GGA-PBEsol predicts that Ga₃AlP₄ in Amm2 (-0.75% biaxial strain in the (001) plane) has a lowest zone-center optical phonon frequency (negative if imaginary) of 72.30 1/cm, an average high-frequency dielectric constant of 10.00 and a n_∞ (orientational average) of 3.163.

GGA-PBE predicts that Mg₂Sn₂Se₃Te₃ in Cm has a formation energy per atom of -0.5 eV/atom.

HSEsol predicts that fluorite-type SiO₂ has a calculated smallest valence-to-conduction band gap at the same k-point of 3.453 eV. Experiment gives SiO2 (P42/mnm) an optical gap of 8.75 eV (single crystal, 290 K, optical absorption threshold).

LDA predicts that an ultrathin sheet of Al₄N₃Cl₃ (on the lattice of Ga4N3Cl3) (remark: doubtful) has a conduction band minimum below the vacuum level of 3.8 eV.

GGA-PBE gives CdZnSn₂O₆ in R3 (+3.6% shear strain between [0001] and [11-20]) an electron effective mass of 0.16 m_0.

GGA-PBE gives TiW in Cmmm (-3% biaxial strain in the (001) plane, other dimensions held) a lowest zone-center optical phonon frequency (negative if imaginary) of 157.5 1/cm.

GGA-PBEsol gives HfZr₃N₄ in Cmmm (+1.6% biaxial strain in the (010) plane) a mean atomic volume of 12 Å³/atom.

PET-OMat-S (machine-learned potential) gives Hg₄Zn₂Se₃Te₃ in Pm (+1% biaxial strain in the (100) plane) a mean atomic volume of 32 Å³/atom.

MACE-MPA-0 (machine-learned potential) predicts that NbCrCSi in Pmm2 has a lowest zone-center optical phonon frequency (negative if imaginary) of 120.4 1/cm.

PET-OMat-S (machine-learned potential) gives InGaN₂ in P3m1 (+2% biaxial strain in the (10-10) plane, other dimensions held) a lowest zone-center optical phonon frequency (negative if imaginary) of 108.9 1/cm.

r²SCAN gives Ag in R-3m (at 2 GPa) a mean atomic volume of 17 Å³/atom. Experiment gives Ag (Fm-3m) at ambient pressure a volume of 17.06 Å³/atom (diffraction).

LDA predicts that TiMo₃Fe₈ in P3m1 (-1.5% uniaxial strain along [0001], other dimensions held) has a calculated bandgap of 0.0 eV.